DFT results

With HSE06, we obtain for Cs2Hg2Te3 (C2/m) a theoretical band gap of 0.87 eV.
With r2SCAN, we obtain for V8W (I4/mmm) a cell volume per atom of 13.5 Å3/atom.
Calculations on PtCuPO2 (Cmc21) with MACE-MPA-0 (machine-learned potential) yield a bulk modulus B of 64 GPa.
Calculations on Nb3Co (P4/mmm) with LDA yield a density of states within about 0.2 eV of the Fermi energy of 0.975 states/eV per atom, an avg. Fermi velocity v_F of 3.490 10⁵ m/s, a near-E_F spin polarization of 9.17 % and a largest atomic spin magnetic moment of 0.791 Bohr magnetons.
Calculations on VMoNi8 (P4/m) (-0.8% strain applied along the [100] axis) with PBEsol yield a cell volume per atom of 10.9 Å3/atom.
With LDA, we obtain for InSiGe2C3N (Pm) (on the lattice of GaSiGe2C3N) a theoretical band gap of 2.16 eV.
With B3PW91, we obtain for LaCaPS (R-3m) a theoretical E_g^dir of 3.061 eV.
Calculations on InAl5As4P2 (P3m1) (at 2 gigapascals) with r2SCAN yield a median optical transition energy of 4.967 eV.
Calculations on Cd7BeS6Se2 (P3m1) with HSE06 yield a theoretical band gap of 1.67 eV.
Calculations on ZrTa2Fe3 (P4/mmm) (non-spin-polarized) with r2SCAN yield a cell volume per atom of 14.7 Å3/atom.
Calculations on WMoRuIr5 (Pmm2) with PET-OMAD-S (machine-learned potential) yield a cell volume per atom of 14.2 Å3/atom.
With r2SCAN, we obtain for La6SbBi5 (C2/m) (+0.75% strain applied along the [100] axis) a lattice parameter a of 8.193 angstrom, a b of 14.07 angstrom, a cell parameter along the c axis of 8.112 angstrom, a density of 7.537 g/cc, a mean nearest-neighbor separation of 3.310 angstrom and a shortest Sb–neighbor distance in the first coordination shell of 3.298 angstrom.
Calculations on Hg4Mg2SeTe5 (Cm) with r2SCAN yield a hole effective mass m_h* harmonically averaged over directions of 0.106 mₑ.
Calculations on PbHfS3 (Pm-3m) with r2SCAN50 yield a theoretical band gap of 3.75 eV.
Calculations on C4H12Cl2PtS2 (P21/c) (at 0.5 gigapascals) with HSE06+D3 yield a cell volume per atom of 11.2 Å3/atom.
With PBEsol, we obtain for Ti2CrIr2CuGa2 (P-4m2) a formation energy from the elements of -0.55 eV/atom.
With PBEsol, we obtain for Y2SiO5 (Pnma) a formation energy from the elements of -3.39 eV/atom. In the lab, Y2SiO5 (C2/c) shows a formation enthalpy of -2868 kJ/mol (high-temperature drop solution calorimetry).
With HSE06, we obtain for Fe3Ir2PdNi6 (Pmm2) (-2.4% isotropic strain within the (001) plane) a theoretical band gap of 0.00 eV.
With HSE06, we obtain for Ta4Ga3Al (Pmm2) (+1.5% strain applied along the [001] axis) a density of states within about 0.2 eV of the Fermi energy of 0.199 states/eV per atom, a strain energy of 2.661 meV atom⁻¹ and a σ (uniaxial, tension positive) of 3.467 GPa.
With r2SCAN, we obtain for cubic aluminum phosphide a static dielectric constant κ of 9.5. Measurements on AlP (F-43m) find a static permittivity of 9.8 (zincblende, 298 K).
Calculations on MgZn5Se6 (P3m1) (same cell size and shape as MgZn5S6) with PBEsol yield a mean nearest-neighbor separation of 2.332 angstrom and an average nearest-neighbor distance at the 4-coordinate Se site of 2.342 angstrom.
With MACE-MPA-0 (machine-learned potential), we obtain for Ni4AuSn5 (P4/mmm) (remark: without LO-TO splitting) a highest phonon wavenumber at q = 0 (without LO–TO splitting) of 165 cm-1.
With r2SCAN+D3(BJ), we obtain for Hf2TaSe6 (R-3) (-1.6% isotropic strain within the (0001) plane) a lattice parameter a of 6.217 angstrom, a cell parameter along the c axis of 18.77 angstrom, a density of 8.024 g/cc, a mean nearest-neighbor separation of 2.606 angstrom, a shortest Se–neighbor distance in the first coordination shell of 2.596 angstrom and a longest Se–neighbour distance in the first coordination sphere of 2.641 angstrom.
Calculations on cadmium oxide (Fm-3m) (+2% isotropic strain within the (110) plane) with MS2 yield a cell volume per atom of 13.4 Å3/atom. When unstrained CdO (Fm-3m) is measured, the volume is 12.94 Å³/atom (diffraction).